- Fe2CoPd [P4/mmm, #123]: SCAN magnetization M 2.05 Bohr magnetons per atom
- EuPtGe3 [I4mm, #107]: GGA-PBEsol magnetization M 1.34 Bohr magnetons per atom; vs measured: saturation moment per atom = 1.3 μB (BaNiSn3-type tetragonal, single crystal, in a saturating field, 1.85 K, magnetisation)
- AgV2F7 [C2/c]: r²SCAN magnetization M 0.40 Bohr magnetons per atom
- face-centered cubic cobalt: GGA-PBE magnetization M 1.67 Bohr magnetons per atom; vs measured: saturation moment per atom = 1.7 μB (fcc, approximate value)